DFT results

BiSbSeTe2 [P2/m, no. 10], freestanding sheet, 1 layer thick by HSE06 => CBM depth below vacuum 4.3 eV
InN4ScY2 [C2/m, no. 12], (010) surface, 6.7 Å slab by GGA-PBEsol => VBM depth below vacuum 3.7 eV
ordered In0.8Al0.2As [R3m, no. 160] by PET-MAD-S 1.6 (machine-learned potential) => heat of formation -0.4 eV per atom
Al6As3NP2 [P31m, no. 157] by GGA-PBE => CBM effective mass 0.17 mₑ
SeTeTi [P3m1, no. 156] by PBE+D3(BJ) => unit-cell parameter a 3.573 angstrom, unit-cell edge length c 6.200 angstrom, crystallographic density Dx 6.163 g/cm3, average nearest-neighbour interatomic distance 2.606 angstrom, average layer spacing d_avg 6.200 angstrom; vs expt.: SeTeTi (CdI2 type, P-3m1): density 5.79 g/cm³ (X-ray diffraction)
C2GaV [P3m1, no. 156], (11-20) surface, 8.4 Å slab by GGA-PBEsol => surface energy σ 1.5 J/m^2
Ta2O5 [Pmmn], N substituting for O (site 2 of 3), 5% N by GGA-PBEsol => unit-cell parameter a 3.846 angstrom, lattice parameter b 13.03 angstrom, unit-cell edge length c 3.880 angstrom, average distance from the dopant site to its 2 nearest neighbors 1.975 angstrom, volumetric strain based on volume per atom 0.490 %
high quartz (O2Si) by PBE+D3 => volume per atom 14 Å^3/atom; vs expt.: volume 13.23 Å³/atom (diffraction)
Ga2TeSe [P3m1], sheet, 3 layers by LDA (remark: doubtful) => VBM depth below vacuum 5.6 eV
InSb, slab model of the (110) surface, about 9 Å thick, with nitrogen in place of the outermost antimony by PBE+D3(BJ) => computed band-gap energy 0.0 eV
Ta2Ga3 [P4/m], (100) surface, 22.1 Å film by GGA-PBEsol => average nearest-neighbour interatomic distance 2.648 angstrom, slab thickness between the outermost nuclei 21.17 angstrom, smallest interatomic separation 2.595 angstrom
CoFe2Ni [P4/mmm, no. 123], (110) surface, 6.2 Å slab by GGA-PBE => electron work function 4.8 eV
B1 HfN, neutral V_Hf, 32-atom supercell, N-rich conditions by r²SCAN (remark: doubtful: it includes the strain energy of another functional's geometry) => formation energy -2.1 eV
Ge6NbTa2 [C222, no. 21], (001) surface, 13.6 Å slab by GGA-PBE => average nearest-neighbour interatomic distance 2.621 angstrom, slab thickness between the outermost nuclei 11.81 angstrom, smallest interatomic separation 2.573 angstrom
Ge3N4 [I-43d], neutral Ge vacancy, 28-atom cell by PBE0 (remark: doubtful) => computed largest gap near EF 2.340 eV
ordered Hf0.5Zr0.5Se2 [C2/m, no. 12], freestanding sheet, 1 layer thick by PBE0@PBE => computed smallest direct gap 1.919 eV